Calculated properties

compound; symmetry; system; experiment; method; remark; theoretical band gap [eV]
Rb2CuTaSe4; #70; (010) surface plane, 6.9 Å film; -; HSE06 hybrid DFT; -; 2.77
Y3PtAl3Si2; P-62m; (10-10) surface, 11.8 Å film; -; HSE06 hybrid DFT; -; 0.00
Ca2Y4HfTiP8; C2/m; -; -; GAM; -; 0.00
Ge2Si3; C2/c; (100) surface, 8.7 Å film, hydrogen-capped; -; DFT-LDA; -; 1.56
SrMgPt2Sn; #119; (100) surface plane, 6.5 Å film; -; HSE06 hybrid DFT; -; 0.00
YPt3As; I4mm; (100) surface, 6.0 Å film; -; HSE06 hybrid DFT; -; 0.00
Pb5CdS6; C2/m; -; -; EV93; -; 1.34
Y3Ir; #62; -; band gap 0 eV (metallic, no gap); HSE06 hybrid DFT; -; 0.00
SnTe5; -; (100)-oriented slab, about 11 Å thick, with Se for the outermost Te; -; HSE06 hybrid DFT; -; 0.00
Ti5O2; -; (001)-oriented slab, about 8 Å thick; -; HISS; -; 0.00
Ta3Fe8Sn; #160; -; -; mBEEF; -; 0.00
WMoS4; Cmm2; sheet, 1 layer; WMoS4 (alloy, P63/mmc): band gap 2.2 eV (1 layer, 300 K, scanning tunnelling spectroscopy); BEEF-vdW; -; 1.73
Co2Pt3Ni4; #12; -; -; DFT-LDA; -; 0.00
VFe2Pt2; C2/m; (100) surface, 8.9 Å film; -; DFT (PBEsol); doubtful; 0.00
Rb2Al2Se3S; Pm; -; -; AM05; -; 2.86
MgV5Ru6; -; (001)-oriented slab, about 13 Å thick ({110} on the underlying cubic axes), with Os for the outermost Ru; -; HSE03; -; 0.00